Computed values

Task: estimate the DFT (PBE) result for antifluorite Na2S [Fm-3m].
Answer: calculated direct band gap 2.424 eV

Q: What does PBE0 give for zincblende SiGe (2 GPa)?
A: The calculated direct band gap is 3.345 eV.

As measured, unstrained CeO2 (cubic fluorite, Fm-3m) has a smallest direct gap of 3.27 eV (powder, UV-vis absorption).
Q: What does HSEsol give for ceria (CeO2) (biaxially strained by -1.5% in the (001) plane)?
A: The calculated direct band gap is 3.724 eV.

In the lab, BP (F-43m) shows a smallest direct gap of 4.25 eV (film, photo- and electroreflectance).
Q: What does GFN1-xTB (tight binding) give for zincblende BP (10 GPa)?
A: The calculated direct band gap is 3.230 eV.

Q: What does r2SCANh give for antifluorite Li2Te?
A: The calculated direct band gap is 4.371 eV.

Q: What does HSE06@PBE give for YGa2N3 [I-4m2, tetragonal]?
A: The calculated direct band gap is 2.845 eV.

Experimentally, PtS (P42/mmc) at ambient pressure has an optical gap of 0.8 eV (300 K, direct).
Q: What does GW (G0W0 from PBE) give for cooperite (PtS) (4 GPa)?
A: The calculated direct band gap is 1.063 eV.

In the lab, MgO (Fm-3m) shows a band gap of 7.8 eV (rock-salt, approximate).
Task: estimate the DFT (PBE) result for MgO [Fm-3m, cubic].
Answer: calculated direct band gap 4.749 eV

Measurements on BeTe (F-43m) find a smallest direct gap of 4.1 eV (298 K).
Q: What does GW (G0W0 from PBE) give for B3 BeTe?
A: The calculated direct band gap is 4.625 eV.

Experiment gives Cd0.5Zn0.5S0.5Se0.5 (wurtzite, P63mc) a band gap of 2.43 eV (film, 300 K, optical transmission).
Task: estimate the DFT (PBE) result for ZnCdSSe [P3m1, trigonal].
Answer: calculated direct band gap 1.253 eV

Q: What does PBE0@PBE give for HgBaO2 [R-3m, rhombohedral] (biaxially strained by -1% in the (0001) plane)?
A: The calculated direct band gap is 4.930 eV.

Measurements on ZnGeN2 (Pna21) find a band gap of 3.2 eV (powder, diffuse reflectance at room temperature).
Q: What does DFT-LDA give for ZnGeN2 [R-3m, rhombohedral]?
A: The calculated direct band gap is 1.054 eV.

Experiment gives AlGa2N3 (alloy, P63mc) a band gap of 4.09 eV (film, photoluminescence peak).
Task: estimate the PBEsol+D3(BJ) result for AlGa2N3 [P3m1, trigonal] (biaxially strained by +1% in the (0001) plane).
Answer: calculated direct band gap 2.328 eV

When AlH3 (R-3c) at ambient pressure is measured, the optical gap is 3.72 eV (powder, UV-vis diffuse reflectance absorption edge).
Task: estimate the DFT (PBEsol) result for α-alane (AlH3) (10 GPa).
Answer: calculated direct band gap 3.188 eV

Experiment gives Li3Sb (Fm-3m) a smallest direct gap of 3.1 eV (film, optical).
Q: What does GW (G0W0 from LDA) give for beta-Li3Sb (biaxially strained by +1.6% in the (001) plane)?
A: The calculated direct band gap is 3.061 eV.

Experimentally, ZnTe (F-43m) at ambient pressure has a band gap of 2.26 eV (298 K).
Task: estimate the DFT (PBEsol) result for ZnTe [F-43m] (at 2 GPa).
Answer: calculated direct band gap 1.410 eV

Q: What does PBEsol+D3(BJ) give for GaBPSb [P3m1, trigonal]?
A: The calculated direct band gap is 0.974 eV.

Experimentally, ZnLiN (F-43m) at ambient pressure has a band gap of 1.98 eV (photoacoustic spectroscopy).
Task: estimate the DFT (PBEsol) result for half-Heusler ZnLiN (10 GPa).
Answer: calculated direct band gap 1.015 eV

Q: What does DFT-LDA give for half-Heusler ScPdSb [F-43m]?
A: The calculated direct band gap is 1.264 eV.

Task: estimate the GW (G0W0 from PBE) result for antifluorite Li2S (biaxially strained by +1.5% in the (110) plane).
Answer: calculated direct band gap 5.899 eV

Task: estimate the WC result for InScN2 [P4/mmm, tetragonal] (biaxially strained by -1% in the (001) plane).
Answer: calculated direct band gap 1.036 eV

In experiments on NbLiO3 (R3c), the smallest direct gap is 4.12 eV (optical absorption).
Task: estimate the PBE0@PBE result for NbLiO3 [P63, hexagonal].
Answer: calculated direct band gap 5.895 eV

Q: What does DFT-LDA give for YKS2 [R-3m, rhombohedral]?
A: The calculated direct band gap is 2.719 eV.

Task: estimate the DFT (PBE) result for zincblende BeS (12 GPa).
Answer: calculated direct band gap 6.099 eV

Q: What does PBE0@PBE give for Al2PSb [P-4m2, tetragonal] (2 GPa)?
A: The calculated direct band gap is 1.850 eV.

As measured, InAs (F-43m) at ambient pressure has a band gap of 0.35 eV (298 K).
Q: What does HSE06 hybrid DFT give for zincblende InAs (3 GPa)?
A: The calculated direct band gap is 0.503 eV.

Q: What does HSE06@PBE give for cubic ZnNaF3?
A: The calculated direct band gap is 7.615 eV.

Task: estimate the GW (G0W0 from PBEsol) result for antifluorite Rb2Se.
Answer: calculated direct band gap 3.712 eV

Measurements on unstrained ZnO (zinc blende, F-43m) find a band gap of 3.27 eV.
Q: What does DFT (PBEsol) give for zincblende ZnO (biaxially strained by -2% in the (001) plane)?
A: The calculated direct band gap is 0.585 eV.

When SiC (cubic, F-43m) is measured, the smallest direct gap is 6.0 eV (300 K).
Q: What does HSE06 hybrid DFT give for 6H-SiC [P63mc, hexagonal] (initial space group P63mc, form 1)?
A: The calculated direct band gap is 4.177 eV.

Task: estimate the WC result for Mg2SrSb2 [P-3m1, trigonal].
Answer: calculated direct band gap 1.539 eV

Q: What does GW (G0W0 from PBEsol) give for ZrLi2N2 [P-3m1, trigonal] (biaxially strained by -1.6% in the (0001) plane)?
A: The calculated direct band gap is 3.242 eV.